Calculated properties

r²SCAN+rVV10 predicts that Ga₃SbSeS₂ in No. 8 has a cell volume per atom of 24 A^3/atom.

r²SCAN+U predicts that CuScO(AsO4) in Pnma has a cell volume per atom of 12 A^3/atom.

r2SCAN meta-GGA gives Ga₃Fe in No. 194 a cell volume per atom of 15 A^3/atom. As measured, Ga3Fe (P42/mnm) has a volume of 16.07 Å³/atom (diffraction).

r2SCAN meta-GGA gives Re₂Mo₆WC₉ in No. 150 a cell volume per atom of 10 A^3/atom.